Calculated properties

As measured, unstrained Fe0.5Ni0.5 (alloy, Fm-3m) has an ordered moment of 2.54 μB (single crystal, for Fe, 300 K, disordered, neutron scattering). revTPSS predicts that FeNi (#221) (on the lattice of FePd) has an average DOS within approximately ±0.2 eV of the Fermi level of 1.624 states/eV per atom, a spin polarisation near the Fermi level of -78.11 % and a maximum spin magnetic moment on a single atom of 3.086 μB.
PET-OMat-S (machine-learned potential) predicts that LiScSTe (#25) (-1% biaxial strain in the (001) plane) has an average volume per atom of 22.4 Å³ per atom.
PET-OMat-S (machine-learned potential) gives InBSb2 (#160) a C44 of 17.99 GPa, a ν_VRH of 0.353, an empirically predicted hardness H_V of 2.305 GPa, an isotropic aggregate V_P of 3.373 km s⁻¹, an aggregate shear-wave velocity V_S of 1.607 km s⁻¹ and a Debye temperature from elastic constants of 181.8 K.
GGA-PBE predicts that CuAlTi2O6 (R3) (-3% uniaxial strain along [1-100], other dimensions held) has a strain energy of 9.695 meV atom⁻¹ and a uniaxial tensile stress (negative in compression) of -10.54 GPa.
PBE+D4+U predicts that a 2D sheet of ZnO (+3% biaxial strain in its plane) has a strain energy of 33.99 meV atom⁻¹ and an average in-plane stress (tensile positive) of 4.412 N/m.
GFN1-xTB (tight binding) gives ordered AlSb0.25P0.25As0.5 (#6) (-0.75% uniaxial strain along [001]) a lowest zone-center optical phonon frequency (negative if imaginary) of -34.08 cm-1.
GGA-PBEsol predicts that ordered Hf0.5Zr0.25Ti0.25O2 (#8) (-1.5% uniaxial strain along [001]) has a length of lattice vector a of 11.11 Å, a cell length b of 3.942 Å, a lattice parameter c of 7.730 Å, a ρ_calc of 6.531 g/cc, a mean NN distance of 1.990 Å and a minimum first-shell coordination distance d_min of Ti of 1.901 Å.
As measured, unstrained VSe (P63/mmc) has a volume of 16.59 Å³/atom (diffraction). MACE-MPA-0 (machine-learned potential) gives VSe (#63) (+1% biaxial strain in the (001) plane) (remark: doubtful: it relaxed to a cell whose proportions differ from the given one's by over 8%) an average volume per atom of 18.1 Å³ per atom.
r²SCAN+rVV10 predicts that ZnC2S4 (#14) (remark: doubtful: it includes the strain energy of another functional's geometry) has an E_form of -0.03 eV per atom.
SevenNet-l3i5+D3(BJ) (machine-learned potential) gives NaCaBO3 (#15) a bulk modulus B of 68 GPa.
GGA-PBE predicts that ZrAl2Sn (#25) (+2% uniaxial strain along [100]) has a length of lattice vector a of 3.139 Å, a cell length b of 5.060 Å, a lattice parameter c of 5.143 Å, a ρ_calc of 5.365 g/cc, a d_max from Al to its first coordination shell of 3.139 Å and a mean transverse normal strain of -0.493 %.
GGA-PBE predicts that TaGe (#194) has an average volume per atom of 22.3 Å³ per atom.